Simulation summary

At the r2SCAN meta-GGA level, LiNdW₂O₈ (space group I4̄) shows a cell volume per atom of 13 Å3/atom. At the r2SCAN meta-GGA level, BaSi7N10 (space group P1) shows a bulk modulus of 158 GPa. At the r²SCAN+rVV10 level, the (011̄2) HfGeSe₃ surface (space group R3̄) shows an E_surf of 0.4 J/m^2. At the r²SCAN+U level, Mn₂In₂O₇ (space group Fd3̄m) shows a bulk modulus of 219 GPa. Measurements on it find a bulk modulus of 240 GPa (powder, high-pressure X-ray diffraction). At the r2SCAN meta-GGA level, Ti₂Tl₂N (space group P6₃/mmc) shows a net spin moment of 0.0 μ_B/atom. According to an optimally tuned hybrid (PBE-based, with a spin-orbit correction), Be₂GaAl₃O₈ (space group P2₁/c) has a computed smallest vertical gap minus fundamental gap at the optimally tuned hybrid level of 0.00 eV. At the r²SCAN+rVV10 level, the (100) surface of Cd4ZnBe3S8 (space group C2) shows an E_surf of 0.8 J/m^2. At the the study of a defect (r²SCAN+rVV10, against HSE06's band edges) level, Be on Al's site in chalcopyrite CuAlS2 (space group I-42d) shows a defect formation energy E_f (EF at midgap, most favorable chemical potentials) of -0.41 eV. At the r2SCAN meta-GGA level, Rb₁₃K₄CuC₁₈O₁₈N₁₈ (space group P1) shows a formation energy of -1.1 eV per atom. According to r2SCAN meta-GGA, Ce₂HfO₅ (space group Pnma) has a density ρ of 7.04 g/cm³, a formation energy ΔEcp relative to the most competing phases of 35 meV per atom and a cohesive energy Ec of 7.30 eV per atom. According to DFT (PBEsol), LiTh₂N₃ (space group Immm) has a formation energy of -1.4 eV per atom. At the r²SCAN, against HSE06's band edges level, interstitial H in Be2Si2SbAs3 (space group C2) shows a donor transition level below the conduction band minimum of 0.86 eV, an acceptor energy level EA measured from the top of the valence band of 0.54 eV, an energy separation between the deepest defect level and the nearest band edge of 0.54 eV and a formation energy of H_i⁺ at the VBM of 1.47 eV. According to r2SCAN meta-GGA, La3Cu3Bi4 (space group I-43d) (remark: with spin-orbit coupling) has a formation energy ΔEcp relative to the most competing phases of 44 meV per atom. At the r²SCAN+U level, La₇Ni₈ScO₁₆(O₂)₈ (space group P1) shows a formation energy of -1.9 eV per atom. According to r2SCAN meta-GGA, CaGe (space group Pnma) has a cell volume per atom of 25 Å3/atom. According to HSE06 hybrid DFT, In₂Ti₂O₇ (space group Fd3̄m) has a computed lowest direct bandgap of 2.25 eV and a computed band gap including spin-orbit coupling of 2.03 eV. At the r2SCAN meta-GGA level, W₉Au₃C₈ (space group P6̄m2) (rich: C) shows a surface energy γ of the lowest-energy face in its most stable termination at the carbon-rich limit of 0.78 J/m^2 and a Φ (lowest-energy face, lowest-energy termination, C-rich limit) of 5.03 eV. According to HSE06 hybrid DFT, MgCdZn₂S₄ (space group P4̄m2) has a computed band gap Eg of 3.1 eV. According to HSE06 hybrid DFT, SrAl₂S₄ (space group Fddd) has a computed lowest direct bandgap of 4.85 eV. At the r²SCAN+rVV10 level, Ba₈CaAg₃Bi₄O₂₄ (space group Pm3̄m) shows a maximum on-site magnetic moment of 0.36 μB, a spontaneous magnetization of 0.03 T, a Fermi-level spin polarization magnitude of 17 % and an energetic preference for ferromagnetism over the lowest-lying alternative ordering of 6 meV per magnetic atom. According to r²SCAN+rVV10, Cs₂HfO₃ (space group Cmcm) has a cell volume per atom of 21 Å3/atom. According to r2SCAN meta-GGA, the (311) surface of ZrSn2 (space group Fddd) has an E_surf of 1.1 J/m^2. At the r2SCAN meta-GGA level, the (100) surface of SnGe9Si6 (space group F-43m) shows an ionization energy of 4.8 eV. According to r2SCAN meta-GGA, AgAuAl₂O₄ (space group R3̄m) has a cell volume per atom of 11 Å3/atom.